r2SCAN run on Gd2(CN2)NI in Cmmm finished: volume = 17.5 Å³/atom
r2SCAN run on TbTiSi in P4/nmm finished: shear modulus = 59 GPa, Young's modulus = 146 GPa
r2SCAN run on PdZnIn in Cmcm, #63 finished: density = 9.20 g/cm³, energy above competing phases = 28 meV/atom, cohesive energy = 3.10 eV/atom, states at Fermi level = 0.27 per eV per atom
r²SCAN+rVV10 run on zircon-type YAsO4 in I4_1/amd, #141, (100) surface finished: semilocal electron affinity = 3.35 eV, semilocal ionisation energy = 8.20 eV
band alignment in G0W0 (on r²SCAN's bands) run on InGaSe2 in P3m1, (0001) surface (remark: from the mean of two unlike faces) finished: ionisation energy by G0W0 = 5.90 eV, electron affinity by G0W0 at the most stable face = 4.43 eV
HSE06 with spin-orbit coupling where it matters, at 300 K run on Ag2CdSnSe2S2 in Pc, #7, carriers: holes finished: density-of-states mass of the holes in HSE06 = 0.94 mₑ
r2SCAN run on Mn2Fe3Al3 in Immm, #71, (001) surface finished: surface energy = 1.90 J/m2
r2SCAN run on RbPt2S3 in R-3m, #166 finished: volume = 24.5 Å³/atom
r2SCAN run on hexagonal Laves phase HfFe2 finished: density = 11.06 g/cm³, energy above competing phases = 12 meV/atom, cohesive energy = 5.47 eV/atom, states at Fermi level = 0.52 per eV per atom
r²SCAN+rVV10 run on Sc6S5 in C2/m finished: elongation of the equilibrium shape = 1, flatness of the equilibrium shape = 1, share of the equilibrium shape on its main form of face = 67 %, mean surface energy of the equilibrium shape = 0.875 J/m², formation energy of a 5 nm particle = -1.813 eV per atom, sphericity of the equilibrium shape = 0.81
r²SCAN+U run on FeCrO3 in R-3, #148 finished: density = 5.21 g/cm³, energy above competing phases = 5 meV/atom; vs experiment: FeCrO3 (R-3c): density = 5 g/cm³
r²SCAN+rVV10 run on ordered Hf0.75Zr0.25O2 in P1, #1 finished: net magnetic moment = 0.00 μB/atom
the study of adsorption in HSE06 (starting from r²SCAN's structures) run on Ni5B2 in C2/c, #15, (11-1) surface finished: adsorption energy of Cl by HSE06 = -1.491 eV
HSE06+D3 run on KAlTe2 in C2/c, #15 finished: net magnetic moment = 0.00 μB/atom
r²SCAN+rVV10 run on α-P4S3 in Pnma, (101) surface finished: surface energy = 0.17 J/m2
r2SCAN run on Ba3Sb2O6 in P-1, #2 finished: calculated band gap = 3.17 eV
r2SCAN run on Hf2TcOs in Fm-3m, #225 finished: shear modulus = 106 GPa, Young's modulus = 273 GPa
r2SCAN run on DyMnSi in Pnma, #62 finished: volume = 19.0 Å³/atom
r²SCAN+rVV10 run on Zn2GeSe4 in I-4, #82 finished: calculated band gap = 1.50 eV
HSE06 run on VMo2O6 in P42/mnm finished: volume = 10.7 Å³/atom
r²SCAN+U run on CsCrF4 in P-62m, #189 finished: volume = 17.2 Å³/atom; vs experiment: volume = 17.28 Å³/atom (293 K, diffraction)
r2SCAN run on Ti5TaN6 in C2/m, #12, dilute B solute finished: heat of solution of B on N's site = -0.16 eV, heat of solution of B on N's site at saturation = 1.22 eV, change of volume by one atom of B on N's site = 3.1 Å³
r2SCAN run on Pt2Sn3 in P6_3/mmc, #194, neutral vacancy on the Sn sublattice, μ_Sn at the Sn-rich limit finished: formation energy = 1.16 eV
r²SCAN+rVV10 run on Ga2AlN3 in Imm2, #44 finished: volume = 11.0 Å³/atom
optB86b-vdW run on Li2PbGeS4 in I-42m, #121 finished: volume = 20.8 Å³/atom
r²SCAN+rVV10 run on Pb4MnSn11Te16 in Cm finished: formation energy = -0.33 eV/atom
r2SCAN run on glaserite-type K3ScV2O8 finished: density = 3.07 g/cm³, energy above competing phases = -32 meV/atom, cohesive energy = 5.53 eV/atom
HSE06 run on ordered Mg0.2Cd0.8S in I-4, #82 finished: calculated least direct gap = 2.59 eV
r2SCAN run on RuCuZn2 in P4/mmm, #123 finished: formation energy = -0.14 eV/atom
PBEsol+U+V run on Cu2HgO4 in I4_1/a, #88, element: Cu finished: mean U by linear response = 12.46 eV, mean V to the ligands by linear response = 1.41 eV, d share of the valence-band top by PBEsol+U+V = 2 %
r2SCAN run on Y9In3O2 in P-3m1, #164 (remark: the magnetic order is undecided) finished: largest atomic moment = 0.16 μB, magnetisation = 0.11 T, size of the spin polarisation at Fermi level = 15 %, lead of parallel spins over the best other order = 3 meV per magnetic atom
r2SCAN run on PrPd2PtB in P4mm, #99 finished: volume = 16.6 Å³/atom